Simulation summary

| Compound | Space group | Case | Method | Remark | Result | experiment |
|---|---|---|---|---|---|---|
| monoclinic Li2CO3 | - | - | LAK | - | volume per atom 9.6 A^3/atom | volume = 9.74 Å³/atom (diffraction) |
| VMoO5 | P4/n | - | vdW-DF2 | in its own antiferromagnetic order | total magnetic moment per atom 0.00 μB/atom | - |
| anduoite (RuAs2) | - | - | vdW-DF2 | - | a 5.631 angstrom; unit cell dimension b 6.449 angstrom; unit-cell edge length c 3.152 angstrom | a = 5.41, b = 6.17 Å (on the paper's own axes) |
| CaB3O3(OH)5·4H2O | P21/c | - | r2SCAN | - | ΔHf -1.64 eV per atom | - |
| wurtzite CdSe | - | - | PBEsol | - | ε∞ 7.88 | electronic permittivity = 6 |
| rock salt EuTe | - | - | revPBE | the same as without the splitting, since it is a metal in revPBE | ω_max(Γ) with LO-TO splitting 101 cm^-1 | EuTe (phase not stated): zone-centre LO phonon = 145 cm⁻¹ (1.8 K, resonant Raman scattering) |
| LiN3 | C2/m | - | MS2 | - | elastic constant C33 145 GPa; elastic constant C44 1.6 GPa; elastic constant C66 19.7 GPa | - |
| Nb2CAs MAX phase | P63/mmc | - | PBE+D3 | - | elastic constant C33 355 GPa; elastic constant C44 185 GPa; elastic constant C66 118 GPa | - |
| NaCrSi2O6 | C2/c | - | rev-vdW-DF2 | - | isotropic modulus of rigidity 72.3 GPa; polycrystalline Young's modulus E 181 GPa; orientation-averaged Poisson's ratio 0.251; elastic constant C11 222 GPa; elastic constant C12 88.5 GPa; elastic constant C13 57.3 GPa | - |
| AuIn2 | Fm-3m | - | r²SCAN+rVV10 | - | elastic constant C33 103 GPa; elastic constant C44 26.2 GPa; elastic constant C66 26.2 GPa | - |
| rock-salt CaS | Fm-3m | - | rVV10 | - | zone-center TO phonon frequency 225 cm^-1 | zone-centre TO phonon = 229 cm⁻¹ |
| Cs2Hg3S4 | Ibam | r2SCAN+rVV10 optimized structure | G0W0 and the Bethe-Salpeter equation, for the lowest exciton, which may be dark or indirect | - | calculated optical band gap energy 3.09 eV | band gap = 2.81 eV (direct) |
| ZrMo2 Laves phase | - | - | r²SCAN+D3 | - | ΔHf -0.12 eV per atom | formation enthalpy = -17.4 kJ/mol (powder, high-temperature direct synthesis calorimetry) |
| HfGeO4 | I41/a | - | BLYP | - | ΔHf -2.58 eV per atom | - |
| NaH3Se2O6 | P21/c | - | optB88-vdW | - | a 5.764 angstrom; unit cell dimension b 4.803 angstrom; unit-cell edge length c 11.617 angstrom; β 118.71 deg | - |
| Rb3Sb2Br9 | P-3m1 | - | B3LYP | - | calculated smallest valence-to-conduction band separation at the same k-point 3.11 eV | optical gap = 2.48 eV |
| KCN | Pmmn | - | r²SCANh | - | calculated band-gap energy 6.61 eV | - |
| rock salt CsF | - | - | rev-vdW-DF2 | - | a 6.002 angstrom | a = 6.02 Å (293 K) |
| O'3-NaNiO2 | - | - | PBE | - | elastic constant C33 185 GPa; elastic constant C44 58.4 GPa; elastic constant C66 75.4 GPa | - |
| tetragonal TlSe | - | - | MS2 | - | ΔHf -0.26 eV per atom | formation enthalpy = -61 kJ/mol, or -0.316 eV/atom (α, 298.15 K, electrochemical cell) |
| α-MnMoO4 | C2/m | - | PBE0 | - | calculated band-gap energy 4.57 eV | - |
| MgGa2S4 | C2/c | - | HSE06+D3 | of the electrons alone, at long wavelengths | refractive index (RI) 2.27; birefringence δ 0.0545 | - |
| CrB-type YSi | Cmcm | - | r²SCANh | - | volume per atom 21.6 A^3/atom | - |
| Ba3Bi2TeO9 | P-3c1 | at the r²SCAN equilibrium geometry | DD-r²SCANH with spin-orbit coupling | - | calculated smallest valence-to-conduction band separation at the same k-point 3.02 eV | - |
| CuP2 | P21/c | - | LAK | - | volume per atom 16.8 A^3/atom | volume = 16.14 Å³/atom (diffraction) |
| palmierite-type Ba3V2O8 | - | - | PBE0 | - | calculated smallest valence-to-conduction band separation at the same k-point 6.43 eV | band gap = 3.57 eV (powder, UV-vis diffuse reflectance) |
| Gd4GaSbS9 | Aea2 | - | PBE0 | - | calculated smallest valence-to-conduction band separation at the same k-point 3.87 eV | band gap = 2.41 eV (orthorhombic) |
| B2 FeAl | - | - | AM05 | - | spin moment per Fe atom 0.71 μ_B | ordered moment = 0 μB (for Fe) |
| BiCuOSe | P4/nmm | - | vdW-DF2 | - | longitudinal sound velocity 3.22 km/s; S-wave velocity VS 1.41 km/s; Debye temperature 166 K | longitudinal speed of sound = 3290 m/s (298 K), transverse speed of sound = 1.9 km/s (polycrystal, 295 K, ultrasonic pulse-echo), Debye temperature = 243 K (298 K, from elastic constants) |
| eta′-Cu6Sn5 | - | - | OFR2 | - | ΔHf -0.01 eV per atom | formation enthalpy = -77.4 kJ/mol (η', 298 K) |
| carobbiite (KF) | - | - | optB88-vdW | - | a 5.317 angstrom | a = 5.35 Å (experimental value quoted from Bührer) |
| C15 HfZn2 | Fd-3m | - | MS2 | - | longitudinal sound velocity 4.48 km/s; S-wave velocity VS 2.49 km/s; Debye temperature 330 K | Debye temperature = 289 K (cubic Laves, MgCu2 type, calorimetric, low-temperature heat capacity) |